Crystal, Symmetry, System, measured, Method, Remark, Result
HfPtSi2, Pmc21, "(010) surface, 20.4 Å film", -, DFT (LDA), doubtful: it includes the strain energy of another functional's geometry, γ_surf 2.8 J/m^2
ordered Sc₁.₅Al₀.₅YN₃, "C2, no. 5", -, -, DFT-PBEsol, doubtful: it includes the strain energy of another functional's geometry, formation enthalpy -1.8 eV per atom
HfZr₂N₂, "P2/m, no. 10", -, -, DFT (r2SCAN), -, formation enthalpy -1.7 eV per atom
ordered Cd₀.₅Zn₀.₅C₂N₂S₂, "I4̄, no. 82", "V_N×, vs. pure elements, 28 atoms/cell", -, MACE-MPA-0 (machine-learned potential), doubtful: it relaxed to a cell whose proportions differ from the given one's by over 8%, E_f 2.2 eV
bct C, "I4/mmm, no. 139", -, "C (Fd-3m): volume = 5.67 Å³/atom (313 K, diffraction)", MEAM (force field), -, volume per atom 6 Å^3/atom
L12-ordered Fe₃Pt, -, "Co_Fe, 4.17% Co substitution", -, DFT-PBEsol, -, N(E) within ~0.4 eV of E_F 1.101 states/eV per atom; spin polarization near the Fermi level -45.77 %; total spin magnetic moment of the cell 66.22 μ_B; largest single-site spin moment (m_max) 2.756 μ_B
Ga₅AlP₄As₂, "P3m1, no. 156", "As_Ga× (site 1 of 5), vs. pure elements, 36 atoms/cell", -, PET-OMat-S (machine-learned potential), -, E_f 1.5 eV
ordered Sc₀.₅Ga₀.₅N, "Imma, no. 74", "V_Ga× (site 1 of 2), vs. pure elements, 32 atoms/cell", -, DFT (r2SCAN), -, E_f 6.2 eV
Ge₂BiSbTe₄Se, "Cm, no. 8", -, -, MACE-MPA-0 (machine-learned potential), -, volume per atom 32 Å^3/atom
ordered AgBr₀.₇₅Cl₀.₂₅, "Pm3̄m, no. 221", -, -, DFT-PBE, -, elastic-constant Debye temperature T_D 136.5 K
gamma-TiCu (001), "P4/nmm, no. 129", film 5.8 angstroms in thickness, -, DFT-PBEsol, -, WF 4.2 eV
Ge2BiSbTe5, Cm, -, -, DFT-PBE, doubtful: it includes the strain energy of another functional's geometry, formation enthalpy -0.1 eV per atom
Li4SrN2, I41/amd, -, -, WC, -, elastic-constant Debye temperature T_D 496.3 K
bridgmanite (MgSiO₃), -, "V_Si×, supercell of 40 atoms", -, DFT (LDA), -, total spin magnetic moment of the cell 4.001 μ_B; largest single-site spin moment (m_max) 0.376 μ_B
CaSiO₃, "R3̄c, no. 167", -, CaSiO3 (P-1): volume = 12.18 Å³/atom (diffraction), PBEsol+D3, -, volume per atom 13 Å^3/atom
ScZn₂ (001), "I4₁/amd, no. 141", film 5.9 angstroms in thickness, -, DFT (LDA), -, WF 3.4 eV
GaN (101̄0), -, film 11.2 angstroms in thickness, GaN (P63mc): ionisation energy = 7.5 eV (p-type; sum of electron affinity and band gap), DFT-PBE, -, IP 5.7 eV
Th₄AsP₃Te₄, "I4̄2m, no. 121", -, -, SevenNet-l3i5 (machine-learned potential), -, elastic-constant Debye temperature T_D 180.2 K
Ca₂PbF₆, "P3̄m1, no. 164", -, -, SevenNet-0 (machine-learned potential), -, bulk modulus K 70 GPa
TaS (112̄0), "P6̄m2, no. 187", film 4.9 angstroms in thickness, -, BLYP, doubtful: it includes the strain energy of another functional's geometry, γ_surf 0.4 J/m^2
PtHg₂GaPb₂, "R3̄m, no. 166", "Ir_Pt, 1-in-4 replacement", -, r2SCAN+rVV10, -, N(E) within ~0.4 eV of E_F 0.369 states/eV per atom
vaesite (NiS₂), -, -, "volume = 15.32 Å³/atom (295 K, diffraction)", DFT-PBEsol, -, volume per atom 14 Å^3/atom
2H-WTe₂, -, "nanosheet, 2L", -, DFT (r2SCAN), -, IP 4.8 eV
In2Ga3N5, R3m, "Sn substituting for In (site 1 of 2), 25% Sn", -, DFT (r2SCAN), doubtful, total spin magnetic moment of the cell 0.102 μ_B; largest single-site spin moment (m_max) 0.015 μ_B